InAlO3 (space group Cc, No. 9), [010] axis strained by +3%, remaining dimensions unchanged / GLLB-SC / calculated band gap 4.7 eV
Cs2PdC2 (space group P-3m1) / GW (G0W0 from PBE) / calculated band gap 2.4 eV
LaO (space group Fm-3m, No. 225), in the NdO lattice / PBEsol / calculated band gap 0.0 eV [experimental value: unstrained LaO (NaCl type, Fm-3m): band gap 0 eV (metallic, no gap)]
IrCo3GeSi3 (space group R3, No. 146), pressurized to 10 GPa / PBEsol / calculated band gap 0.0 eV
NaZnCO3F (space group P-6m2, No. 187), pressurized to 4 GPa / PBE / calculated band gap 2.3 eV
ordered Na2MgSe0.5S1.5 (space group Amm2, No. 38) / HSE06@PBE / calculated band gap 3.4 eV
LiCuS (space group F-43m, No. 216), pressurized to 12 GPa / GW (G0W0 from PBE) / calculated band gap 2.0 eV [experimental value: LiCuS (phase not stated): optical gap 2.5 eV (forbidden direct transition assumed, sputtered film, optical transmission and reflection)]
γ-Li3VO4, uniaxially strained by -3% along [001] / PBEsol / calculated band gap 3.9 eV [experimental value: unstrained Li3VO4 (Pmn21): optical gap 3.87 eV (single crystal, UV-visible transmission edge)]
corundum-type Ga2O3, [1-100] axis strained by +1.5%, remaining dimensions unchanged / HSE06@PBE / calculated band gap 4.2 eV [experimental value: unstrained Ga2O3 (α, corundum, R-3c): band gap 5.1 eV]
SrZn2Sb2 (space group P-3m1, No. 164), pressurized to 4 GPa / r2SCAN (remark: doubtful: the gap is so narrow that the bands may be crossed or inverted) / calculated band gap 0.1 eV [experimental value: SrZn2Sb2 (P-3m1) at ambient pressure: band gap 0.27 eV (polycrystal, thermal gap from the Seebeck maximum)]
ordered Zr0.5Ti0.5V2Si6 (space group P2, No. 3), sheared by +0.75% between the [100] and [010] axes / PBE / calculated band gap 0.0 eV
NaLiTiCoO4 (space group Cm, No. 8), sheared by +3% between the [001] and [010] axes / PBE (remark: doubtful) / calculated band gap 0.3 eV
ScGe2SbTe5 (space group P3m1, No. 156), under biaxial strain of -0.8% in the (0001) plane / B3LYP (remark: doubtful: the step to a band edge, which was taken from another method's bands, may not hold here) / calculated band gap 1.1 eV
RuCo3Si8 (space group R-3m, No. 166), pressurized to 2.5 GPa / r2SCAN / calculated band gap 0.0 eV
Hf2SeSF4 (space group P4/mmm, No. 123) / HSE06@PBE / calculated band gap 2.2 eV
CuInSn (space group P3m1, No. 156), in the AgInSn lattice / revPBE / calculated band gap 0.0 eV